Calculated properties

scandium telluride ScTe [P63/mmc], +1.5% biaxial strain in the (10-10) plane by HISS → theoretical energy band gap 0.00 eV
NiLiNaCsO2 [I-4m2] by DFT-PBEsol → magnetic moment per atom 0.17 μB per atom
Pu [Fddd], +1.2% biaxial strain in the (010) plane by DFT-r2SCAN (remark: without LO-TO splitting) → ω_max(Γ) 207 cm⁻¹
quaternary Heusler GaCoFeMn, +1.5% biaxial strain in the (001) plane by DFT-PBEsol → magnetic moment per atom 0.76 μB per atom [lab value: unstrained GaCoFeMn (F-43m): saturation moment per atom = 0.8025 μB (5 K, SQUID magnetometry)]
Mg3Zn3Se5Te [P3m1] by DFT-PBEsol → mean atomic volume 25.2 Å^3/atom
intermetallic Ru4Rh2NiAl7 [C2/m], at 9 GPa by DFT-r2SCAN → maximum first-shell bond length around ruthenium 2.954 Å, volume change -3.802 %
intermetallic Ni2CuAl5 [Imm2] by rev-vdW-DF2 → electronic DOS in a window of about ±0.2 eV centered on the Fermi energy 0.399 states/eV per atom
MgSrPF [P4/nmm] by rev-vdW-DF2 (remark: without LO-TO splitting) → ω_max(Γ) 384 cm⁻¹